[HSE06] LaTaO4 (space group Cmmm), on the lattice of YTaO4: theoretical direct gap E_g,dir = 4.584 eV
[rVV10] SbBN2 (space group P-6m2) (remark: without LO-TO splitting): ω_max(Γ) = 788 cm^-1
[HSEsol] ordered Sn0.5Ge0.5F4, sheet: E_vac − E_CBM = 6.2 eV
[HSE06@PBE] ordered Al0.25In0.75P (space group Cm, No. 8): theoretical bandgap energy = 1.9 eV [experiment: Al0.25In0.75P (alloy, P63mc): band gap = 2.05 eV (nanostructure, 300 K, cathodoluminescence)]